Zn4Te3Se (P-43m) by Stillinger-Weber (force field) (remark: without LO-TO splitting) -> maximum zone-center phonon frequency (no LO-TO splitting) 302 cm⁻¹
Pt-Fe compound PtFe (Pm-3m) by MACE-MPA-0 (machine-learned potential) (remark: not the ground state; without LO-TO splitting) -> maximum zone-center phonon frequency (no LO-TO splitting) 153 cm⁻¹
tetragonal cesium superoxide, (001) plane strained biaxially by -2% by r2SCAN (remark: without LO-TO splitting) -> maximum zone-center phonon frequency (no LO-TO splitting) 1206 cm⁻¹ [experiment: unstrained CsO2 (I4/mmm): highest zone-centre phonon 1137 cm⁻¹ (300 K, Raman)]
c-boron phosphide, (001) plane strained biaxially by -1.5% by LDA (remark: without LO-TO splitting) -> maximum zone-center phonon frequency (no LO-TO splitting) 847 cm⁻¹ [experiment: unstrained BP (zinc blende, F-43m): highest zone-centre phonon 794 cm⁻¹ (300 K, Raman scattering)]